Simulation summary

WCrN (space group #129)
functional: OFR2
volume: 11 Å³ per atom

Ba₃Lu₄O₉ (space group #146)
functional: MACE-MPA-0 (machine-learned potential)
volume: 16 Å³ per atom
expt.: volume = 16.24 Å³/atom (diffraction)

Cu₂ZnSiSeSTe₂ (space group #8)
functional: r2SCAN+D3(BJ)-ATM
volume: 23 Å³ per atom

WO2 (space group Fm-3m)
functional: LDA
volume: 10 Å³ per atom
expt.: WO2 (P21/c): volume = 11.09 Å³/atom (diffraction)

HfTaNi₆ (space group #187)
functional: r²SCAN
volume: 12 Å³ per atom

Li2MgHfSe4 (space group P2/m)
functional: PET-OMAD-S+D3(BJ) (machine-learned potential)
volume: 19 Å³ per atom

Li3AgBr3I (space group Cm)
functional: PET-OMat-S (machine-learned potential)
volume: 29 Å³ per atom

Sc2Ru3Sn (space group P-3m1)
functional: r²SCAN
volume: 16 Å³ per atom

Ba₂CaNbO₆ (space group #12), uniaxial [100] strain of -3%
functional: r²SCAN
volume: 15 Å³ per atom

BaMg₂PtAu (space group #107)
functional: optB88-vdW
volume: 24 Å³ per atom

YClBr₂ (space group #12)
functional: rVV10
volume: 33 Å³ per atom

ZnGa₂SiAs₄ (space group #121)
functional: HISS
volume: 22 Å³ per atom

RbSnInBr₄Cl₂ (space group #5)
functional: r²SCAN
volume: 37 Å³ per atom

HgBiOTe (space group #67), at p = 1.5 GPa
functional: GGA-PBEsol
volume: 22 Å³ per atom

Rb3K3OS2 (space group Fmm2)
functional: HSE
volume: 30 Å³ per atom

Co₂ZrGe₂ (space group #139)
functional: PET-OMat-S (machine-learned potential)
volume: 15 Å³ per atom

CoPt₂Cu (space group #47)
functional: r²SCAN
volume: 13 Å³ per atom

TaGeSi (space group #12)
functional: SevenNet-l3i5 (machine-learned potential)
volume: 15 Å³ per atom

InAl5N4As2 (space group R3), +1.6% biaxial strain in the (0001) plane
functional: vdW-DF3-opt2
volume: 16 Å³ per atom

Y₃Mg₂Al (space group #123)
functional: r²SCAN
volume: 26 Å³ per atom

Zn₂Y (space group #227)
functional: MS2
volume: 19 Å³ per atom

MoN (space group #194), uniaxial [0001] strain of +0.75%
functional: HSE
volume: 10 Å³ per atom
expt.: unstrained MoN (P63mc): volume = 10.01 Å³/atom (diffraction)

TiTaCSe₂ (space group #156)
functional: BEEF-vdW
volume: 18 Å³ per atom

K₂CuAs (space group #63)
functional: B1WC
volume: 27 Å³ per atom

NbZrC (space group #156)
functional: PET-MAD-S 1.6 (machine-learned potential)
volume: 16 Å³ per atom

Mo₂W₅ (space group #166)
functional: r2SCAN+SOC
volume: 16 Å³ per atom

CaRu₂SiGe (space group #107)
functional: r²SCAN
volume: 17 Å³ per atom

Y3Ru2Au (space group P4/mmm)
functional: vdW-DF3-opt1
volume: 20 Å³ per atom

KCdClBr₂ (space group #11)
functional: WC
volume: 31 Å³ per atom

CaCdAl8O14 (space group C2)
functional: MACE-MPA-0 (machine-learned potential)
volume: 13 Å³ per atom

ScInSb₂Te₆ (space group #160)
functional: BEEF-vdW
volume: 34 Å³ per atom

CS₁₄ (space group #166), at p = 3 GPa
functional: r2SCAN+D4
volume: 22 Å³ per atom
expt.: CS14 (R-3m) at ambient pressure: volume = 25.30 Å³/atom (diffraction)